{"compound": "ordered GaTe₀.₂₅Se₀.₂₅S₀.₅", "space_group": "#156", "system": "substitutional Al on the Ga site (site 4 of 4), substituted fraction x = 1/16", "method": "HSE06@PBE", "calculated widest gap near the Fermi level [eV]": 1.013, "calculated gap between filled and empty levels [eV]": 1.013}
{"compound": "wurtzite CdTe", "space_group": "P63mc", "system": "neutral Te vacancy, 36-atom cell", "experiment": "CdTe (P63mc): band gap = 1.47 eV (film, UV-Vis absorption)", "method": "DFT (PBE)", "calculated widest gap near the Fermi level [eV]": 0.980, "calculated gap between filled and empty levels [eV]": 0.980}
{"compound": "ordered W₀.₅Mo₀.₅Se₀.₅Te₁.₅", "space_group": "#156", "system": "neutral antisite W on the Te sublattice (site 2 of 3), 24-atom supercell", "method": "DFT (PBEsol)", "calculated widest gap near the Fermi level [eV]": 0.301, "calculated gap between filled and empty levels [eV]": 0.000}
{"compound": "Al₂GaB₂As₅", "space_group": "#44", "method": "DFT (PBEsol)", "calculated widest gap near the Fermi level [eV]": 0.247, "calculated gap between filled and empty levels [eV]": 0.247}